HSE06 gives InMgF3 (space group Pm-3m) a volume of 13.7 Å³ per atom. PBEsol+D3(BJ) gives Ga$_4$P$_3$As (space group P3m1) (-1% equibiaxial strain in (11$\bar{2}$0)) a volume of 20.4 Å³ per atom. PBEsol gives Sn$_3$Ge$_3$Se$_2$S$_2$Te$_2$ (space group Cm) a volume of 24.8 Å³ per atom. vdW-DF2 predicts that InSb3SeTe5 (space group R3m) has a volume of 36.4 Å³ per atom. HSE06 predicts that Cd3ZnS2Te2 (space group R3m) has a volume of 28.6 Å³ per atom. LC-ωPBE gives Eu$_2$FeH$_6$ (space group Fm$\bar{3}$m) (-0.5% equibiaxial strain in (001)) a volume of 10.7 Å³ per atom. BEEF-vdW predicts that TaIrSi (space group F$\bar{4}$3m) (ε_[111] = -4.5%, uniaxial) has a volume of 17.2 Å³ per atom. In experiments on unstrained TaIrSi (Pnma), the volume is 14.64 Å³/atom (diffraction). vdW-DF3-opt1 gives Sn$_4$TiS$_4$Se$_6$ (space group P3m1) (+1.5% equibiaxial strain in (0001)) a volume of 24.1 Å³ per atom. LDA gives CO2 (space group Pa-3) (at 4 GPa) a volume of 10.4 Å³ per atom. When CO2 (Pa-3) at ambient pressure is measured, the volume is 14.82 Å³/atom (150 K, diffraction). SevenNet-0 (machine-learned potential) gives Ta$_4$Nb$_7$Mo (space group I4/mmm) a volume of 18.0 Å³ per atom. r²SCAN+D4 gives Li$_3$SbS$_4$ (lithium tetrathioantimonate) (space group I$\bar{4}$2m) a volume of 21.4 Å³ per atom. PET-OMat-S (machine-learned potential) predicts that HfCoNiIn (space group I$\bar{4}$m2) has a volume of 15.4 Å³ per atom. vdW-DF2 gives C49 titanium disilicide a volume of 15.5 Å³ per atom. In the lab, TiSi2 (Fddd) shows a volume of 14.14 Å³/atom (diffraction). PBEsol gives BSi2Sb (space group I-42d) a volume of 18.3 Å³ per atom. PBEsol gives B11 TiAg (space group P4/nmm) a volume of 16.6 Å³ per atom. In the lab, TiAg (P4/mmm) shows a volume of 17.17 Å³/atom (diffraction). PBEsol predicts that KZnAs (space group P6$_3$/mmc) has a volume of 25.6 Å³ per atom. In the lab, it shows a volume of 26.43 Å³/atom (diffraction).